| formula | symmetry | lab value | method | remark | volume [Å³ per atom] |
|---|---|---|---|---|---|
| Al3 As2 Ga3 P1 Sb3 | Cm | - | DFT (PBEsol) | - | 25.3 |
| Ge1 Sm1 Ti1 | I4/mmm | volume 21.49 Å³/atom (diffraction) | r2SCAN meta-GGA | doubtful: the cell isn't fully relaxed | 22.7 |
| Al1 Ga1 Ru1 | Fdd2 | - | DFT (PBEsol) | - | 13.8 |
| Al16 Hf1 Ir2 Ti3 | I4mm | - | DFT (PBEsol) | - | 16.1 |
| B1 S3 Y4 | Cmmm | - | r2SCAN meta-GGA | - | 21.0 |
| Fe5Pt4 | I4/mmm | - | PET-OMat-S (machine-learned potential) | - | 12.6 |
| K1 Rh1 Te2 | P-3m1 | - | r2SCAN meta-GGA | - | 28.3 |
| Au1 Bi1 Sn1 | F-43m | - | vdW-DF-C09 | - | 27.3 |
| MgSnN2 (magnesium tin nitride) | I-42d | - | DFT (PBEsol) | - | 13.9 |
| MgGeSb2 | I-42d | - | HSE06 hybrid DFT | - | 31.3 |
| Br5 Cs1 Mg1 Rb2 | Immm | - | r2SCAN meta-GGA | - | 37.3 |
| Al1 Cu1 Pt1 | F-43m | - | DFT (PBEsol) | - | 16.2 |
| Ba2 Ga2 Ge1 Sb6 Sn1 | Pm | - | r2SCAN meta-GGA | - | 32.9 |
| Br3 Cl1 Fr3 K1 | Amm2 | - | PET-MAD-S 1.6+D3(BJ) (machine-learned potential) | doubtful: it relaxed to a cell whose proportions differ from the given one's by over 8% | 45.1 |
| Nb4SnC2S | P-6m2 | - | DFT (PBEsol) | - | 14.5 |
| LaYO3 (lanthanum yttrium oxide) | P-6m2 | - | HSE06 hybrid DFT | - | 20.5 |
| Co1 Ni1 Pt2 | P4/mmm | - | SevenNet-l3i5 (machine-learned potential) | - | 13.3 |
| O8 Sr6 Zr1 | Fm-3m | - | r2SCAN meta-GGA | - | 17.5 |
| Gd1 Ru4 Sn6 | I-42m | - | SevenNet-l3i5 (machine-learned potential) | - | 21.6 |
| Cd1 Ge2 Mn3 | P6/mmm | - | DFT (PBEsol) | - | 15.7 |
| Ga1 Ni1 Pt1 | P-1 | - | PET-OMat-S (machine-learned potential) | - | 13.6 |
| Hf1 K1 S2 | R-3m | - | r2SCAN meta-GGA | - | 21.9 |
| La4 Ni3 Pd1 Zn2 | Cm | - | DFT (PBEsol) | - | 20.2 |
| AuSn4 | I41/a | AuSn4 (Aea2): volume 24.84 Å³/atom (diffraction) | DFT (PBEsol) | - | 25.2 |
| Hf1 Pd5 Si1 | Cmmm | - | r2SCAN meta-GGA | - | 15.5 |
| In1 Pd2 | C2/m | - | PET-OMAD-S (machine-learned potential) | - | 16.2 |
| AlB2-type tungsten diboride | - | volume 8.03 Å³/atom (diffraction) | r2SCAN meta-GGA | - | 8.8 |
| Mn1 Rh2 Si1 | I4/mmm | - | DFT (PBEsol) | - | 12.9 |
| Bi1 O6 Sc1 Sr2 | R-3 | - | MACE-MPA-0 (machine-learned potential) | - | 14.3 |
| MoNi7 | Amm2 | - | HSE06 hybrid DFT | - | 11.0 |
| Cu2 Pd7 | C2/m | - | DFT (PBEsol) | - | 13.9 |
| As2 Hf1 P2 Zr5 | Cm | - | r2SCAN meta-GGA | - | 20.1 |